Compound; Symmetry; Theory; Bulk modulus [GPa]; measured
Ti2Mn3Al; P63/mmc; PBEsol; 200; -
CaMgMo2N4; P-3m1; r2SCAN; 248; -
CrOsO4; Pnc2; r2SCAN+U; 232; -
antifluorite Mg2Ge; Fm-3m; r2SCAN; 56; bulk modulus = 54.6 GPa (single crystal, from measured single-crystal elastic constants)
Ba2Pb2NiFe2O8; I4/mmm; r2SCAN+U+rVV10; 59; -
tetragonal Tc2K3O4F3; I4/mmm; r2SCAN; 97; -
orthorhombic manganese(II) orthosilicate; Pnma; r2SCAN; 130; bulk modulus = 131 GPa (olivine)
LiAl(SeO4)2; C2; r2SCAN; 15; -
CuNiF8; P2/c; r2SCAN; 32; -
triclinic B26P3; P-1; r2SCAN; 208; -
Fe3NS2; C2; r2SCAN; 85; -
orthorhombic PtRh5CrMo; Amm2; r2SCAN; 263; -
Fe2O(AsO4); P21/c; r2SCAN+U; 90; -
table salt; -; r2SCAN+rVV10; 29; bulk modulus = 24 GPa (rock salt)
trüstedtite (trinickel tetraselenide); -; r2SCAN; 88; -
MnCuBi; P4/nmm; r2SCAN; 60; -